DFT results

Bi6TeSe5 (P3m1, trigonal), -0.5% biaxial strain in the (0001) plane by PBE+D3(BJ) → volume 29.7 Å^3/atom
Fe8PtNi3 intermetallic (P-3m1, trigonal) by DFT (PBEsol) → volume 11.6 Å^3/atom
aluminum hafnium vanadium oxide AlHf2VO8 (I-4, tetragonal), +2.4% biaxial strain in the (001) plane by PET-OMat-S (machine-learned potential) → volume 10.8 Å^3/atom
lanthanum yttrium aluminum oxide LaYAl2O6 (R32, rhombohedral) by PET-OMat-S (machine-learned potential) → volume 10.8 Å^3/atom
silver copper iodide Ag3CuI4 (P-43m, cubic) by DFT (PBE) → volume 34.1 Å^3/atom
MnCo intermetallic (Pm-3m, cubic) by DFT-LDA → volume 10.7 Å^3/atom
ferroelectric LiTaO3 (R3c), +1.2% biaxial strain in the (0001) plane by DFT (PBEsol) → volume 10.7 Å^3/atom [expt.: unstrained LiTaO3 (R3c): volume = 10.56 Å³/atom (diffraction)]
scandium indium gallium oxide ScInGa2O6 (R3, rhombohedral), +0.75% biaxial strain in the (0001) plane by PET-MAD-S 1.6 (machine-learned potential) → volume 10.9 Å^3/atom